Computed values

HfZrN2 (space group P-1, triclinic), P_{N} (next to 4 Hf and 2 Zr), 1 out of 16 by r²SCAN -> density of states within about 0.4 eV of the Fermi energy 0.316 states/eV per atom
BaSr4 (space group R-3m, rhombohedral) by PET-MAD-S 1.6 (machine-learned potential) -> enthalpy of formation 0.01 eV atom⁻¹
Ga5AlSb6 (space group P3m1, trigonal), Al_{i}^{0}, 36 atoms/cell by r²SCAN -> displacement d_max of the most displaced host atom 0.227 Å
Ni2CuSn (space group Amm2), Ge substituting for Sn (site 1 of 2), 1 in 8 by LDA -> density of states within about 0.4 eV of the Fermi energy 0.622 states/eV per atom
B20 PdAl by MEAM (force field) -> volume per atom 13.6 Å3/atom
HfSn3O8 (space group Cmmm) by PBEsol -> theoretical widest band gap in the vicinity of the Fermi level 1.610 eV, theoretical E_LUMO − E_HOMO 1.610 eV
WMo2S3Se3 (space group Cm, monoclinic), 2D sheet, 1L by r²SCAN+rVV10 (remark: doubtful) -> conduction band minimum below the vacuum level 3.61 eV
rocksalt HfC (space group Fm-3m, cubic), (001) surface plane, 13.9-Å-thick slab by r²SCAN -> work function 4.11 eV; vs measured: HfC (Fm-3m): work function 4 eV
Cd4SSe2Te (space group P3m1, trigonal), V_{Se}^{0} (site 2 of 2), 32-atom cell, chemical potentials of the pure elements by r²SCAN+D3(BJ) (remark: doubtful: it includes the strain energy of another functional's geometry) -> defect formation energy 3.41 eV
rutile GeO2 (space group P42/mnm), (001) surface, 8.7 Å film by PBE -> theoretical band-gap energy 0.49 eV; vs measured: bulk GeO2 (rutile, P42/mnm): band gap 4.68 eV (10 K, optical absorption)
WMoS3O, 2D sheet by revPBE -> enthalpy of formation -1.05 eV atom⁻¹
Sn3CSi8 (space group Cm, monoclinic) by PBE -> hole effective mass (harmonic mean over directions) 0.268 m_e